DFT results

Formula	Symmetry	System	Functional	Remark	Bulk modulus B [GPa]	lab value
Ni4AgCu	Amm2, No. 38	-	EAM (force field)	-	123	-
ordered SnS1.5Se0.25Te0.25	R3m, No. 160	-	PET-OMat-S (machine-learned potential)	-	35	-
Ni3PtCu3	R3m	-	SevenNet-l3i5 (machine-learned potential)	-	173	-
LaCoPtSi2	P4/nmm, No. 129	-	SevenNet-l3i5 (machine-learned potential)	-	133	-
Mg4Sc2N	I4/mmm	-	PET-OMat-S (machine-learned potential)	-	54	-
AuCu3	Pmm2, No. 25	-	PBEsol	-	166	AuCu3 (Pm-3m): bulk modulus 152 GPa
LiYRhSb	F-43m	-	PBEsol	-	107	-
Hf2C	P-3m1, No. 164	-	PBEsol	-	142	-
ordered Hf0.5Ti1.5N	P4mm, No. 99	-	PBEsol	-	198	-
simple cubic Si	-	-	r2SCAN	-	102	Si (Fd-3m): bulk modulus 98.8 GPa (300 K)
Mg2Sc2Co	I4/mmm	-	PBEsol	-	56	-
LiScHf2O6	R3, No. 146	-	PBEsol	-	148	-
LaFI2	P63/mmc	-	SevenNet-l3i5+D3(BJ) (machine-learned potential)	-	25	-
Fe3Pt4Si	I4/mmm	-	PBEsol	-	230	-
K2NiCl5	I4mm, No. 107	with the lattice vectors of Rb2NiCl5	PBEsol	-	9	-
Pt5Al	P4/mmm	-	PET-OMat-S (machine-learned potential)	-	221	-
MgFeIr2	Fm-3m, No. 225	-	PET-OMat-S (machine-learned potential)	-	204	-
Al3NO7	R3m	-	PBEsol	-	129	-
HfZr2S6	P-31m	-	rev-vdW-DF2	-	38	-
Mg3LaZr2	P4/mmm	-	SevenNet-l3i5 (machine-learned potential)	-	55	-
Y6Al3O2	I4/mmm, No. 139	-	SevenNet-l3i5 (machine-learned potential)	-	74	-
FeRu3	I4/mmm, No. 139	-	r2SCAN	not the ground state	266	-
YAgAl	P63/mmc, No. 194	-	PET-OMat-S (machine-learned potential)	-	71	-
W3ReMn8	P3m1, No. 156	-	MACE-MPA-0 (machine-learned potential)	-	249	-